First-principles data

DFT (LDA) predicts that NaNiO2 (Cmcm) (spins alternating (110) planes) has a largest spin moment on one atom of 0.663 μB. Experiment gives NaNiO2 (monoclinic Jahn-Teller distorted layered structure, C2/m) an ordered moment of 1 μB (powder, for Ni, neutron diffraction). DFT-r2SCAN predicts that weberite FeCoNa$_{2}$F$_{7}$ (Imma) has a largest spin moment on one atom of 4.260 μB. DFT (LDA) gives rhombohedral FeBiSc$_{2}$O$_{6}$ (R3) (under biaxial strain of +3% in the (11-20) plane) a largest spin moment on one atom of 4.063 μB. DFT-r2SCAN gives cubic FeInK$_{2}$F$_{6}$ (Fm-3m) a largest spin moment on one atom of 4.240 μB. PBE+U gives tetragonal Gd$_{2}$MgSi$_{2}$ (P4/mbm) a largest spin moment on one atom of 6.940 μB. DFT (LDA) predicts that orthorhombic Co$_{5}$La (Cccm) has a largest spin moment on one atom of 1.210 μB. When Co5La (P6/mmm) is measured, the ordered moment is 1.76 μB (for Co, 293 K, time-of-flight neutron powder diffraction). DFT-PBE gives tetragonal CoO (I-4m2) a largest spin moment on one atom of 2.140 μB. Measurements on CoO (Fm-3m) find an ordered moment of 3.8 μB (for Co, bulk). DFT-PBE predicts that layered perovskite Sr2RuO4 (I4/mmm) (+3% biaxial strain in the (100) plane, other dimensions held) (remark: doubtful) has a largest spin moment on one atom of 0.352 μB and an energy relative to the unstrained cell of 20.63 meV/atom.